Simulation summary

HSE06@PBE predicts that the (0001) surface of GaAlO3 (R-3) (13.4 Å film) has a calculated band gap of 5.3 eV. As measured, GaAlO3 (alloy, R-3c) has a band gap of 6.45 eV (film, XPS energy-loss onset). DFT-PBE predicts that RuFeCl6 (R3) (remark: doubtful: it includes the strain energy of another functional's geometry) has a formation energy per atom of -0.7 eV atom⁻¹. vdW-DF-cx gives monoclinic Mo3S3Te5V (Pm, no. 6) (remark: doubtful: it includes the strain energy of another functional's geometry) a formation energy per atom of -0.5 eV atom⁻¹. DFT-PBE gives a (010) slab of orthorhombic NbO4Ti (Cmmm, no. 65) (13.5 Å thick film) a N(E) within ~0.2 eV of EF of 0.552 states/eV per atom. WC predicts that the (110) surface of Nb2RhGa (Pmmm) (6.9 Å film) (remark: doubtful: it includes the strain energy of another functional's geometry) has a surface energy per unit area of 2.0 J/m2. DFT-PBE gives tetragonal strontium titanate (I4/mcm, no. 140) a formation energy per atom of -3.2 eV atom⁻¹. Experiment gives SrTiO3 (cubic, Pm-3m) a formation enthalpy of -1684 kJ/mol. DFT-PBE predicts that the (010) surface of H-LaBO3 (P21/m) (10.3 Å film) has an average nearest-neighbor distance of 1.576 Å, a film thickness t from the outermost nuclear positions of 9.687 Å and a minimum interatomic distance of 1.363 Å. DFT-r2SCAN predicts that a neutral Ti vacancy (site 2 of 4) in Ti7NbN8 (C2/m) (32-atom cell, from the pure elements) (remark: doubtful: it includes the strain energy of another functional's geometry) has a defect formation enthalpy ΔHf of 3.2 eV. DFT-PBEsol gives a Sb_Se center (next to 1 Cd, 2 Hg and 1 Zn) in monoclinic Cd2HgSSe3Zn (Pm, no. 6) (1-in-12 replacement) an energy of substitution of 1.7 eV. HSE06@PBE gives a two-dimensional (2D) nanosheet of rhombohedral ordered AlSe0.5S0.5 (R3m, no. 160) (N = 4 layers) a calculated band gap of 2.1 eV. RPBE gives a (11-20) slab of rhombohedral germanium monosulfide (R3m, no. 160) (3.8 Å thick film) (remark: doubtful: the cells may differ in a second way, such as a distortion that only some of them made, so their differences needn't come from the stated change) a calculated smallest valence-to-conduction band gap at the same k-point of 1.587 eV. Experiment gives bulk GeS (Pnma) a smallest direct gap of 1.6 eV (single crystal, room-temperature absorption). DFT (LDA) predicts that monoclinic HfO5W (Cc, no. 9) has a Hf–neighbour distance averaged over the 6 closest atoms of 2.083 Å. DFT-r2SCAN gives L12 Au3Pt a calculated band gap of 0.0 eV. DFT-PBE gives a (11-20) slab of rhombohedral bismuth antimonide (R3m, no. 160) (8.9 Å thick film) a valence band maximum below the vacuum level of 4.2 eV. DFT-r2SCAN predicts that a Sn_Al center (site 2 of 3) in orthorhombic Al6NbTi (Cmmm, no. 65) (x_Sn = 4.17%) has a N(E) within ~0.4 eV of EF of 0.277 states/eV per atom. PBE+D3(BJ) predicts that a two-dimensional (2D) nanosheet of monoclinic GaInSSe (Cm, no. 8) (1-layer) has a calculated band gap of 1.9 eV. PBE+D3(BJ) gives a two-dimensional (2D) nanosheet of orthorhombic I2MgO2Sn (Pmm2, no. 25) (N = 2 layers) (remark: doubtful) a work function φ of 5.9 eV. DFT-PBE predicts that monoclinic AlGaN4Sc2 (Cm, no. 8) has a CBM effective mass of 0.41 m₀. DFT-PBE gives a (110) slab of zincblende gallium phosphide (11.7 Å thick film) an electron affinity of 4.1 eV. As measured, the (110) surface of GaP (F-43m) has an electron affinity of 3.45 eV (single crystal, (110) face, cleaved surface, approximate preliminary value, photoemission). DFT-PBE gives a (001) slab of body-centered cubic molybdenum (15.8 Å thick film) a N(E) within ~0.2 eV of EF of 0.871 states/eV per atom. HSEsol predicts that a (11-20) slab of trigonal AsIn3PSb (P3m1, no. 156) (8.9 Å thick film) has a calculated smallest valence-to-conduction band gap at the same k-point of 1.368 eV. DFT-PBEsol predicts that a neutral Cu_Sb center in tetragonal CuMnSb (I-4m2, no. 119) (24 atoms/cell) has a N(E) within ~0.4 eV of EF of 0.425 states/eV per atom, a spin polarisation of the electronic states near the Fermi level of -8.29 %, a net spin magnetic moment per cell of 0.438 Bohr magnetons and a maximum local spin moment of 3.860 Bohr magnetons. DFT-PBEsol predicts that monoclinic LuZr (Cm, no. 8) has a minimum interatomic distance of 3.129 Å. DFT-r2SCAN predicts that CoCuAl2 (P4/mmm) (remark: doubtful: it includes the strain energy of another functional's geometry) has a formation energy per atom of -0.4 eV atom⁻¹.